Relaxed structures from a DFT study of As on Se's site in PbSe (Fm-3m)

They can include metastable forms and reference structures, such as a clean host or a free molecule. Learned potentials proposed many of the starting structures, and made any amorphous part.

A periodic cell (AsPb27Se26, charge -1), relaxed in r2SCAN+rVV10:
54
Lattice="9.2109 0 -9.2109 0 9.2109 -9.2109 9.2109 9.2109 0" pbc="T T T"
Pb 9.222 9.224 -18.415
Pb 12.286 12.283 -18.319
Pb 12.281 9.303 -15.352
Pb 9.311 12.282 -15.352
As 12.283 12.28 -15.35
Pb 15.246 12.276 -15.358
Pb 12.276 15.258 -15.356
Se 15.37 15.361 -15.359
Se 9.205 9.204 -15.339
Pb 12.273 12.275 -12.379
Se 9.202 6.157 -12.27
Se 6.146 9.2 -12.283
Pb 9.217 9.221 -12.287
Se 12.279 9.201 -12.268
Pb 15.337 9.217 -12.296
Se 9.2 12.285 -12.266
Se 15.358 12.281 -12.277
Pb 9.213 15.339 -12.291
Pb 15.339 15.338 -12.298
Se 12.278 15.361 -12.267
Pb 6.135 3.073 -9.205
Se 9.214 3.075 -9.213
Pb 3.077 6.125 -9.198
Pb 9.22 6.134 -9.208
Se 6.16 6.151 -9.224
Se 12.294 6.151 -9.223
Se 3.085 9.203 -9.219
Pb 6.141 9.22 -9.209
Se 9.224 9.203 -9.205
Pb 12.289 9.227 -9.198
Se 15.369 9.206 -9.224
Se 6.161 12.282 -9.228
Pb 9.231 12.286 -9.195
Se 12.295 12.282 -9.204
Pb 6.136 15.342 -9.211
Se 9.223 15.364 -9.204
Pb 3.073 3.071 -6.14
Se 6.144 3.069 -6.148
Se 3.075 6.133 -6.141
Pb 6.115 6.115 -6.147
Se 9.202 6.152 -6.131
Se 6.16 9.198 -6.147
Pb 9.227 9.225 -6.143
Se 12.284 9.217 -6.139
Pb 15.332 9.224 -6.145
Se 9.222 12.284 -6.131
Pb 9.224 15.336 -6.143
Pb 0.005 3.074 -3.079
Se 3.071 3.072 -3.075
Pb 6.115 3.071 -3.1
Pb 3.069 6.121 -3.097
Se 6.142 6.152 -3.075
Se 9.204 9.21 -3.059
Pb 12.28 9.224 -3.089

A periodic cell (AsPb27Se26, charge +1), relaxed in r2SCAN+rVV10:
54
Lattice="9.2109 0 -9.2109 0 9.2109 -9.2109 9.2109 9.2109 0" pbc="T T T"
Pb 12.345 12.373 -18.319
Pb 12.323 9.331 -15.351
As 12.856 12.922 -15.368
Se 14.718 14.659 -15.357
Se 9.203 9.206 -15.346
Pb 9.194 12.251 -15.34
Pb 15.355 18.363 -15.346
Pb 12.38 12.4 -12.399
Se 9.206 6.15 -12.286
Se 6.158 9.166 -12.303
Pb 9.241 9.22 -12.261
Se 12.305 9.279 -12.303
Se 15.401 12.219 -12.275
Se 9.248 12.297 -12.292
Pb 15.315 15.282 -12.277
Se 12.268 15.443 -12.279
Pb 12.264 6.214 -12.233
Pb 6.182 12.222 -12.219
Pb 9.191 15.356 -12.208
Se 6.107 6.066 -9.257
Pb 9.172 6.134 -9.255
Pb 6.139 9.134 -9.264
Pb 12.284 9.318 -9.252
Pb 15.363 12.207 -9.272
Pb 9.277 12.279 -9.263
Pb 12.242 15.4 -9.27
Pb 9.223 0.019 -9.214
Se 9.211 3.068 -9.2
Se 12.253 6.206 -9.234
Se 15.329 9.136 -9.198
Se 3.059 9.243 -9.203
Se 9.194 9.197 -9.191
Se 6.166 12.201 -9.224
Se 12.294 12.335 -9.214
Pb 6.076 15.252 -9.212
Se 9.171 15.34 -9.19
Se 6.328 2.813 -6.151
Pb 6.082 6.013 -6.152
Pb 11.926 6.457 -6.158
Pb 3.082 3.183 -6.115
Se 8.988 6.104 -6.127
Pb 0.065 6.203 -6.141
Se 2.904 6.42 -6.143
Se 6.102 8.903 -6.146
Pb 9.247 9.239 -6.136
Se 12.309 9.499 -6.148
Pb 6.382 11.863 -6.131
Se 9.381 12.309 -6.146
Se 3.115 3.148 -3.063
Se 6.129 6.079 -3.053
Se 9.226 9.225 -3.086
Pb 3.085 0.102 -3.029
Pb 0.08 3.082 -3.029
Pb 6.147 9.131 -3.007

A periodic cell (AsPb27Se26, charge -1), relaxed in r2SCAN+rVV10:
54
Lattice="9.2109 0 -9.2109 0 9.2109 -9.2109 9.2109 9.2109 0" pbc="T T T"
Pb 12.238 9.338 -15.403
Pb 15.212 12.295 -15.418
Se 9.27 9.245 -15.293
As 12.322 12.319 -15.325
Se 15.435 15.395 -15.312
Pb 12.225 12.297 -12.427
Pb 9.163 9.232 -12.338
Pb 15.288 9.223 -12.35
Pb 15.287 15.349 -12.348
Se 9.257 6.183 -12.218
Se 6.199 9.232 -12.231
Se 12.335 9.236 -12.217
Se 9.253 12.316 -12.214
Se 15.413 12.308 -12.228
Se 12.332 15.396 -12.213
Pb 15.295 6.137 -9.261
Pb 9.169 6.151 -9.255
Pb 6.085 9.231 -9.261
Pb 18.379 9.227 -9.258
Se 9.263 3.106 -9.168
Pb 12.227 3.092 -9.155
Se 6.213 6.18 -9.171
Se 12.345 6.185 -9.169
Se 3.138 9.246 -9.163
Se 9.277 9.243 -9.152
Pb 12.236 9.245 -9.248
Se 15.425 9.235 -9.17
Se 6.219 12.313 -9.18
Pb 9.189 12.298 -9.238
Pb 15.293 12.292 -9.248
Se 9.277 15.393 -9.157
Pb 12.236 15.354 -9.242
Se 12.344 12.318 -9.146
Pb 9.272 3.091 -6.196
Pb 6.081 6.136 -6.198
Pb 12.237 6.068 -6.19
Pb 9.186 9.243 -6.191
Pb 15.292 9.236 -6.199
Pb 12.262 12.31 -6.162
Pb 9.186 15.356 -6.191
Se 6.222 3.101 -6.093
Se 3.136 6.18 -6.087
Se 9.266 6.185 -6.084
Se 6.223 9.236 -6.097
Se 12.347 9.261 -6.086
Se 9.29 12.317 -6.084
Pb 6.076 3.081 -3.139
Pb 3.013 6.137 -3.138
Pb 9.161 6.138 -3.131
Pb 12.221 9.237 -3.13
Pb 9.171 12.292 -3.132
Se 3.125 3.106 -3.003
Se 6.196 6.177 -3.023
Se 9.26 9.239 -3.007

A periodic cell (AsPb64Se63, charge -1), relaxed in r2SCAN+rVV10:
128
Lattice="-12.2813 0 12.2813 0 12.2813 12.2813 -12.2813 12.2813 0" pbc="T T T"
Pb -3.062 3.07 0.018
Pb -6.142 6.136 0.005
Pb -9.208 9.215 0.018
Pb -12.274 12.285 0.008
Pb -3.065 0.015 3.072
Pb -6.139 3.069 3.07
Se -3.094 3.07 3.072
Pb -9.21 6.141 3.073
Se -6.136 6.143 3.071
Pb -3.064 6.124 3.072
Pb -12.265 9.215 3.074
Se -9.21 9.186 3.072
Pb -6.156 9.215 3.071
Se -12.286 12.275 3.074
Pb -9.212 3.07 6.144
Se -6.138 3.07 6.144
Pb -3.067 3.07 6.127
Pb -12.278 6.137 6.141
Se -9.211 6.143 6.146
Pb -6.145 6.136 6.137
Se -3.07 6.142 6.144
Se -12.282 9.211 6.145
Pb -9.211 9.215 6.127
Se -6.139 9.211 6.143
Se -15.351 12.28 6.144
Pb -12.278 12.285 6.141
Se -9.211 12.275 6.15
Pb -12.278 18.418 6.141
Se -12.288 15.351 6.151
Pb -9.21 0.015 9.218
Pb -12.265 3.07 9.221
Se -9.21 3.07 9.188
Pb -6.155 3.07 9.215
Se -12.282 6.142 9.215
Pb -9.21 6.125 9.218
Se -6.138 6.142 9.212
Se -15.351 9.211 9.212
Pb -12.274 9.211 9.215
Se -9.21 9.211 9.213
Pb -6.145 9.211 9.212
Se -3.07 9.211 9.212
Se -18.419 12.28 9.212
Pb -15.35 12.287 9.212
Se -12.282 12.28 9.214
Pb -9.21 12.297 9.209
Se -6.138 12.28 9.212
Se -15.351 15.351 9.212
Pb -12.265 15.352 9.211
Se -9.21 15.351 9.238
Pb -6.155 15.351 9.206
Pb -15.35 18.416 9.213
Se -12.282 18.423 9.214
Pb -9.21 18.406 9.209
Se -12.285 3.07 12.278
Se -15.349 6.142 12.281
Pb -12.274 6.137 12.289
Se -9.208 6.147 12.277
Se -18.418 9.211 12.281
Pb -15.348 9.21 12.289
Se -12.28 9.211 12.283
Pb -9.208 9.206 12.3
Se -6.137 9.211 12.281
Se -21.49 12.274 12.277
Pb -18.423 12.285 12.285
Se -15.349 12.28 12.281
Pb -12.273 12.286 12.29
Se -9.208 12.278 12.281
Pb -6.141 12.285 12.286
Se -3.068 12.28 12.281
Se -18.413 15.351 12.276
Pb -15.353 15.352 12.299
Se -12.281 15.351 12.282
Pb -9.207 15.351 12.283
Se -6.134 15.351 12.279
Pb -18.422 18.418 12.285
Se -15.349 18.423 12.281
Pb -12.274 18.417 12.29
Se -9.209 18.424 12.28
Pb -15.349 21.492 12.289
Se -12.281 21.492 12.283
Pb -21.489 15.351 12.39
Se -12.286 6.147 15.355
Se -15.351 9.211 15.353
Pb -12.264 9.206 15.356
Se -9.21 9.235 15.354
Pb -6.155 9.206 15.352
Se -18.414 12.275 15.353
Pb -15.355 12.297 15.354
Se -12.283 12.278 15.355
Pb -9.209 12.28 15.354
Se -6.136 12.278 15.352
Pb -21.492 12.388 15.354
Pb -24.455 15.351 15.355
As -21.492 15.351 15.353
Pb -18.529 15.351 15.352
Se -15.326 15.351 15.353
Pb -12.281 15.352 15.357
Se -9.21 15.351 15.354
Pb -21.491 18.314 15.354
Se -18.414 18.428 15.352
Pb -15.355 18.406 15.353
Se -12.283 18.425 15.355
Se -15.351 21.492 15.353
Pb -21.493 15.351 18.317
Pb -15.352 9.211 18.418
Se -12.282 9.211 18.427
Pb -9.211 9.206 18.408
Pb -18.426 12.284 18.419
Se -15.351 12.28 18.425
Pb -12.277 12.285 18.422
Se -9.211 12.278 18.428
Pb -6.145 12.285 18.418
Se -18.416 15.352 18.429
Pb -15.358 15.351 18.408
Se -12.285 15.352 18.429
Se -21.492 18.428 18.431
Pb -18.426 18.418 18.419
Se -15.352 18.423 18.425
Se -18.42 21.492 18.424
Pb -15.352 21.492 18.418
Pb -15.35 12.287 21.494
Se -12.282 12.28 21.496
Se -15.351 15.351 21.494
Se -18.419 18.423 21.493
Pb -15.351 18.416 21.494
Pb -24.555 21.492 21.496
Se -21.491 21.492 21.494
Pb -18.427 21.492 21.492

A periodic cell (AsPb27Se26, charge -1), relaxed in HSE06 with forces of up to 0.11 eV/Å left:
54
Lattice="9.2109 0 -9.2109 0 9.2109 -9.2109 9.2109 9.2109 0" pbc="T T T"
Pb 12.291 12.281 -18.294
Pb 12.278 9.33 -15.358
Pb 15.223 12.277 -15.363
Pb 12.276 15.232 -15.357
Se 15.363 15.357 -15.359
Se 9.208 9.206 -15.347
Pb 9.341 12.281 -15.347
As 12.288 12.282 -15.349
Pb 12.272 12.281 -12.409
Se 9.204 6.148 -12.265
Se 6.138 9.207 -12.287
Pb 9.212 9.22 -12.293
Se 12.282 9.205 -12.27
Se 9.198 12.289 -12.258
Se 15.359 12.282 -12.282
Pb 15.338 15.345 -12.299
Se 12.279 15.361 -12.274
Se 9.215 3.073 -9.212
Se 6.16 6.148 -9.222
Pb 9.224 6.14 -9.205
Se 12.297 6.149 -9.216
Pb 0.015 9.216 -9.206
Se 3.084 9.205 -9.219
Pb 6.134 9.222 -9.21
Se 9.22 9.211 -9.204
Pb 12.287 9.227 -9.196
Se 15.373 9.205 -9.22
Se 6.168 12.284 -9.227
Pb 9.234 12.285 -9.188
Se 12.289 12.283 -9.213
Pb 15.337 12.28 -9.205
Pb 6.133 15.341 -9.209
Pb 12.283 15.338 -9.204
Se 9.219 15.358 -9.207
Se 6.146 3.07 -6.141
Se 3.078 6.137 -6.137
Pb 6.125 6.124 -6.15
Se 9.21 6.151 -6.132
Se 6.153 9.205 -6.147
Pb 9.225 9.229 -6.137
Se 12.291 9.212 -6.135
Pb 15.337 9.22 -6.146
Se 9.213 12.284 -6.138
Pb 12.274 12.277 -6.143
Pb 9.219 15.334 -6.143
Se 3.074 3.07 -3.068
Pb 6.114 3.066 -3.093
Pb 3.064 6.12 -3.087
Se 6.14 6.144 -3.075
Pb 9.216 6.134 -3.084
Pb 6.134 9.215 -3.085
Se 9.208 9.21 -3.053
Pb 12.275 9.223 -3.086
Pb 9.221 12.277 -3.091

A periodic cell (AsPb27Se26, net moment 1 μB), relaxed in HSE06:
54
Lattice="9.2109 0 -9.2109 0 9.2109 -9.2109 9.2109 9.2109 0" pbc="T T T"
Pb 9.234 9.213 -18.398
Pb 15.38 15.371 -18.389
Pb 12.305 12.289 -18.323
Se 9.18 9.218 -15.374
As 12.274 12.283 -15.362
Pb 15.288 12.283 -15.354
Se 15.338 15.342 -15.376
Pb 6.153 9.2 -15.334
Pb 12.301 9.277 -15.327
Pb 9.315 12.287 -15.328
Pb 12.314 15.296 -15.324
Pb 9.228 3.078 -12.262
Se 9.196 6.137 -12.309
Pb 6.175 6.151 -12.254
Pb 3.098 9.208 -12.272
Se 6.126 9.22 -12.307
Pb 9.244 9.201 -12.264
Se 12.266 9.222 -12.299
Pb 6.154 12.288 -12.273
Se 9.215 12.279 -12.329
Pb 12.288 12.279 -12.344
Se 15.353 12.276 -12.285
Se 12.261 15.341 -12.297
Pb 9.25 15.369 -12.256
Pb 6.162 3.073 -9.205
Se 9.173 3.068 -9.249
Se 6.111 6.135 -9.229
Pb 9.24 6.146 -9.183
Se 12.26 6.125 -9.235
Pb 3.097 6.158 -9.172
Se 3.048 9.214 -9.237
Pb 6.16 9.199 -9.193
Se 9.189 9.213 -9.234
Pb 12.297 9.206 -9.184
Se 15.323 9.214 -9.226
Se 6.092 12.28 -9.206
Pb 9.222 12.283 -9.2
Se 12.248 12.276 -9.221
Se 9.189 15.344 -9.237
Se 3.05 6.102 -6.162
Se 9.188 6.124 -6.162
Se 6.125 9.225 -6.159
Se 12.263 9.244 -6.165
Se 9.199 12.275 -6.173
Pb 3.082 3.073 -6.127
Se 6.112 3.07 -6.141
Pb 6.161 6.149 -6.108
Pb 0.04 6.155 -6.114
Pb 9.25 9.203 -6.129
Se 3.075 3.075 -3.104
Se 6.121 6.134 -3.093
Pb 3.108 6.159 -3.053
Se 9.191 9.213 -3.101
Pb 6.16 9.209 -3.047

A periodic cell (AsPb27Se26, charge +1), relaxed in HSE06:
54
Lattice="9.2109 0 -9.2109 0 9.2109 -9.2109 9.2109 9.2109 0" pbc="T T T"
Pb 12.355 12.381 -18.324
As 12.864 12.938 -15.368
Se 14.699 14.634 -15.358
Se 9.201 9.204 -15.348
Pb 12.324 9.294 -15.348
Pb 15.363 18.395 -15.344
Pb 12.389 12.405 -12.399
Se 9.202 6.151 -12.28
Se 6.154 9.163 -12.298
Pb 9.244 9.223 -12.259
Se 12.305 9.28 -12.303
Se 15.393 12.219 -12.277
Se 9.244 12.297 -12.287
Pb 15.311 15.277 -12.258
Se 12.266 15.435 -12.284
Pb 12.256 6.216 -12.227
Pb 6.185 12.217 -12.214
Pb 9.188 15.356 -12.209
Se 6.105 6.068 -9.253
Pb 9.172 6.133 -9.257
Pb 6.141 9.141 -9.263
Pb 12.29 9.322 -9.252
Pb 15.372 12.199 -9.277
Pb 9.283 12.283 -9.266
Pb 12.233 15.404 -9.273
Pb 9.229 0.025 -9.214
Se 9.211 3.069 -9.204
Se 12.254 6.205 -9.231
Se 15.329 9.133 -9.204
Se 3.061 9.242 -9.207
Se 9.191 9.195 -9.192
Se 6.163 12.205 -9.217
Se 12.296 12.337 -9.219
Pb 6.074 15.25 -9.227
Se 9.173 15.343 -9.201
Se 6.323 2.821 -6.154
Pb 11.926 6.447 -6.154
Pb 9.165 3.04 -6.126
Pb 3.065 3.155 -6.118
Pb 6.106 6.041 -6.149
Se 8.99 6.107 -6.126
Pb 0.09 6.205 -6.144
Se 2.91 6.416 -6.142
Se 6.098 8.908 -6.148
Pb 9.258 9.245 -6.136
Se 12.299 9.489 -6.148
Pb 6.378 11.863 -6.13
Se 9.382 12.297 -6.149
Se 3.116 3.147 -3.057
Se 6.127 6.08 -3.055
Se 9.225 9.226 -3.089
Pb 3.086 0.101 -3.025
Pb 0.083 3.084 -3.027
Pb 6.146 9.135 -3.004

A periodic cell (AsPb27Se26, charge -1), relaxed in DD-RSH-CAM:
54
Lattice="9.2109 0 -9.2109 0 9.2109 -9.2109 9.2109 9.2109 0" pbc="T T T"
Pb 9.222 9.224 -18.415
Pb 12.286 12.283 -18.319
Pb 12.281 9.303 -15.352
Pb 9.311 12.282 -15.352
As 12.283 12.28 -15.35
Pb 15.246 12.276 -15.358
Pb 12.276 15.258 -15.356
Se 15.37 15.361 -15.359
Se 9.205 9.204 -15.339
Pb 12.273 12.275 -12.379
Se 9.202 6.157 -12.27
Se 6.146 9.2 -12.283
Pb 9.217 9.221 -12.287
Se 12.279 9.201 -12.268
Pb 15.337 9.217 -12.296
Se 9.2 12.285 -12.266
Se 15.358 12.281 -12.277
Pb 9.213 15.339 -12.291
Pb 15.339 15.338 -12.298
Se 12.278 15.361 -12.267
Pb 6.135 3.073 -9.205
Se 9.214 3.075 -9.213
Pb 3.077 6.125 -9.198
Pb 9.22 6.134 -9.208
Se 6.16 6.151 -9.224
Se 12.294 6.151 -9.223
Se 3.085 9.203 -9.219
Pb 6.141 9.22 -9.209
Se 9.224 9.203 -9.205
Pb 12.289 9.227 -9.198
Se 15.369 9.206 -9.224
Se 6.161 12.282 -9.228
Pb 9.231 12.286 -9.195
Se 12.295 12.282 -9.204
Pb 6.136 15.342 -9.211
Se 9.223 15.364 -9.204
Pb 3.073 3.071 -6.14
Se 6.144 3.069 -6.148
Se 3.075 6.133 -6.141
Pb 6.115 6.115 -6.147
Se 9.202 6.152 -6.131
Se 6.16 9.198 -6.147
Pb 9.227 9.225 -6.143
Se 12.284 9.217 -6.139
Pb 15.332 9.224 -6.145
Se 9.222 12.284 -6.131
Pb 9.224 15.336 -6.143
Pb 0.005 3.074 -3.079
Se 3.071 3.072 -3.075
Pb 6.115 3.071 -3.1
Pb 3.069 6.121 -3.097
Se 6.142 6.152 -3.075
Se 9.204 9.21 -3.059
Pb 12.28 9.224 -3.089

A periodic cell (AsPb27Se26, net moment 1 μB), relaxed in DD-RSH-CAM:
54
Lattice="9.2109 0 -9.2109 0 9.2109 -9.2109 9.2109 9.2109 0" pbc="T T T"
Pb 15.371 15.369 -18.386
Pb 12.306 12.288 -18.324
Se 9.182 9.212 -15.374
As 12.277 12.282 -15.361
Pb 15.283 12.275 -15.356
Se 15.343 15.343 -15.368
Pb 6.145 9.201 -15.334
Pb 12.307 9.281 -15.332
Pb 9.313 12.284 -15.324
Pb 12.311 15.293 -15.325
Se 9.188 6.134 -12.304
Pb 6.169 6.152 -12.255
Pb 3.098 9.206 -12.278
Se 6.128 9.212 -12.296
Pb 9.237 9.205 -12.273
Se 12.267 9.219 -12.294
Se 9.209 12.281 -12.309
Pb 12.291 12.287 -12.345
Se 15.355 12.284 -12.282
Se 12.268 15.348 -12.291
Pb 9.254 15.372 -12.265
Pb 6.145 3.074 -9.204
Se 9.174 3.069 -9.242
Se 6.123 6.138 -9.235
Pb 9.245 6.146 -9.182
Se 12.259 6.127 -9.24
Pb 3.095 6.154 -9.168
Pb 0.027 9.208 -9.186
Se 3.048 9.209 -9.241
Pb 6.151 9.203 -9.184
Se 9.185 9.212 -9.239
Pb 12.3 9.208 -9.177
Se 15.334 9.213 -9.235
Se 6.111 12.28 -9.22
Pb 9.225 12.287 -9.197
Se 12.247 12.275 -9.225
Se 9.184 15.345 -9.236
Se 3.057 6.119 -6.155
Se 9.18 6.126 -6.165
Se 6.13 9.22 -6.16
Se 12.258 9.236 -6.161
Se 9.202 12.278 -6.173
Pb 3.082 3.077 -6.132
Se 6.116 3.07 -6.146
Pb 6.154 6.147 -6.112
Pb 0.045 6.152 -6.115
Pb 9.244 9.204 -6.124
Pb 0.013 3.072 -3.062
Se 3.067 3.07 -3.096
Pb 6.146 3.073 -3.074
Se 6.127 6.137 -3.09
Pb 3.107 6.151 -3.058
Pb 6.167 9.214 -3.061
Se 9.197 9.214 -3.09

A periodic cell (AsPb27Se26, charge +1), relaxed in DD-RSH-CAM:
54
Lattice="9.2109 0 -9.2109 0 9.2109 -9.2109 9.2109 9.2109 0" pbc="T T T"
Pb 12.343 12.374 -18.346
Se 9.21 9.216 -15.352
Pb 12.319 9.315 -15.353
As 12.858 12.934 -15.378
Pb 9.175 12.252 -15.337
Se 14.702 14.644 -15.348
Pb 15.363 18.376 -15.344
Pb 12.389 12.403 -12.381
Se 9.205 6.151 -12.27
Se 6.155 9.159 -12.295
Pb 9.241 9.221 -12.268
Se 12.309 9.282 -12.314
Se 15.391 12.221 -12.28
Se 9.252 12.299 -12.289
Pb 15.316 15.278 -12.266
Se 12.269 15.435 -12.297
Pb 12.261 6.214 -12.225
Pb 6.182 12.217 -12.223
Pb 9.191 15.357 -12.219
Se 6.111 6.068 -9.251
Pb 6.131 9.142 -9.261
Pb 12.291 9.313 -9.252
Pb 15.368 12.198 -9.276
Pb 9.277 12.285 -9.264
Pb 12.236 15.406 -9.271
Pb 9.229 0.025 -9.212
Se 9.205 3.068 -9.2
Pb 9.178 6.127 -9.247
Se 12.254 6.2 -9.222
Se 15.336 9.131 -9.203
Se 3.059 9.244 -9.198
Se 9.185 9.194 -9.19
Se 6.159 12.206 -9.205
Se 12.295 12.336 -9.209
Pb 6.069 15.252 -9.223
Se 9.165 15.346 -9.206
Se 6.338 2.818 -6.164
Pb 6.095 6.019 -6.151
Pb 11.914 6.47 -6.161
Se 9.394 12.295 -6.152
Pb 3.089 3.175 -6.111
Se 8.987 6.101 -6.125
Pb 0.069 6.207 -6.141
Se 2.906 6.421 -6.137
Se 6.089 8.902 -6.149
Pb 9.248 9.233 -6.13
Se 12.3 9.496 -6.145
Pb 6.397 11.855 -6.124
Se 3.115 3.148 -3.063
Se 6.132 6.085 -3.061
Se 9.226 9.224 -3.083
Pb 3.088 0.102 -3.024
Pb 0.079 3.083 -3.03
Pb 6.149 9.139 -3.009
